PBEsol run on CuAl2Se4 in Fd-3m (remark: doubtful) finished: density of states within about 0.4 eV of the Fermi level = 0.474 states/eV per atom
PBE run on CoCuIn in P3m1, (0001) in-plane biaxial strain of -1% finished: density of states within about 0.2 eV of the Fermi level = 0.730 states/eV per atom
SCAN run on cubic CsGeCl3 in Pm-3m finished: calculated smallest direct gap = 0.957 eV
SevenNet-l3i5 (machine-learned potential) run on LuGa2AlO6 in R3 finished: lowest optical phonon at the zone centre (negative if imaginary) = 132.2 cm⁻¹
r²SCAN run on chalcopyrite CdSiAs2 (remark: without LO-TO splitting) finished: highest zone-center phonon frequency = 386 cm-1
PBEsol run on Al4P3As in R3m, +0.5% uniaxial strain along [11-20] finished: hole mass (harmonic mean over directions) = 0.394 m_e, energy relative to the unstrained cell = 0.182 meV/atom, uniaxial stress, positive in tension = 0.585 GPa
MACE-MPA-0 (machine-learned potential) run on ordered PbS0.5Se0.5 in P4/mmm finished: volume = 28.8 Å³/atom
PBE0@PBE run on AlTaO4 in I-4m2, -3% biaxial strain in the (001) plane, other dimensions held finished: calculated band gap = 4.72 eV
PBEsol run on ordered Ta0.25Nb0.75N in C2/m finished: density of states within about 0.2 eV of the Fermi level = 0.427 states/eV per atom
PBE run on Pb2Zr2SSe5 in Amm2 (remark: doubtful: the gap is so narrow that the bands may be inverted) finished: hole mass (harmonic mean over directions) = 0.740 m_e
optB86b-vdW run on ScAlB2N4 in P1, P1 ordered phase, 56% dissimilar pairs (remark: doubtful: it includes the strain energy of another functional's geometry) finished: formation energy = -1.37 eV/atom
PBEsol run on MnFePtCo5 in Pmmm, +1% uniaxial strain along [010] finished: net magnetic moment = 1.75 μB/atom
PET-OMat-S+D3(BJ) (machine-learned potential) run on TiSn3S3Se5 in Pm finished: bulk modulus = 35 GPa
PBE run on Ga2ScB3As6 in P3m1 finished: volume = 19.0 Å³/atom
PBE run on SnCdZn2O4 in Pm finished: mean distance from the Sn site to its 4 nearest neighbours = 2.224 Å
LDA run on ordered Ga0.25Al0.75As in P-4m2 finished: lowest optical phonon at the zone centre (negative if imaginary) = 69.55 cm⁻¹
r²SCAN run on HgSnCO in R3m, sheared by +3.6% between the [1-100] and [0001] axes finished: lowest optical phonon at the zone centre (negative if imaginary) = 29.63 cm⁻¹
SevenNet-l3i5 (machine-learned potential) run on BiInO2S in I4mm finished: lowest optical phonon at the zone centre (negative if imaginary) = -81.94 cm⁻¹
HSE06@PBE run on SnPbZr2O6 in Pmm2 finished: calculated smallest direct gap = 2.501 eV
PBEsol run on HgZnSSe in R3m, (0001) in-plane biaxial strain of +2% finished: volume = 24.3 Å³/atom
LAK run on CsInSeTe in Pmm2 (remark: doubtful: it includes the strain energy of another functional's geometry) finished: formation energy = -0.86 eV/atom
GFN1-xTB (tight binding) run on Ti3HfCN3 in Amm2 finished: lowest optical phonon at the zone centre (negative if imaginary) = 76.49 cm⁻¹
HSE03 run on Li2PdI6 in I4/mmm finished: calculated smallest direct gap = 0.912 eV
r²SCAN run on Sr2LaTaAs4 in C2/m, +0.5% axial strain in the [010] direction finished: density of states within about 0.2 eV of the Fermi level = 0.152 states/eV per atom
PBE run on LiMgPdSn-type VMnCoAl (remark: without LO-TO splitting) finished: highest zone-center phonon frequency = 367 cm-1
PBE run on ScNbO4 in Pmc21 finished: volume = 11.3 Å³/atom
GW (G0W0 from PBE) run on ZnSe finished: calculated smallest direct gap = 2.112 eV; vs measured: band gap 2.67 eV (zincblende)
MACE-MPA-0+D3(BJ) (machine-learned potential) run on ordered MgSe0.75Te0.25 in Cm finished: volume = 27.7 Å³/atom
PBE+D3(BJ) run on Li in P63/mmc (remark: doubtful) finished: mean distance to the nearest neighbour = 2.957 Å
PBEsol run on ZnSO4 in Pnma, -1.6% axial strain in the [010] direction finished: lattice constant b = 6.571 Å, mean distance to the nearest neighbour = 1.567 Å, shortest distance from S to its first shell of neighbours = 1.473 Å, longest distance from S to its first shell of neighbours = 1.517 Å; vs measured: ZnSO4 (Pnma): a = 8.58, b = 6.73, c = 4.77 Å (diffraction, on the paper's own axes)
LDA run on Pb4AsTe2Br in P1, Cm order (remark: doubtful: it includes the strain energy of another functional's geometry) finished: energy relative to the C2/m order = 0.393 meV/atom
revPBE run on CoPt in Pm-3m, at 6 GPa finished: density of states within about 0.2 eV of the Fermi level = 1.648 states/eV per atom, mean Fermi velocity = 2.418 10⁵ m/s, spin polarisation near the Fermi level = -87.53 %, largest spin moment on one atom = 1.976 μB; vs measured: CoPt (P4/mmm) at ambient pressure: ordered moment 1.7 μB (powder, for Co, neutron diffraction)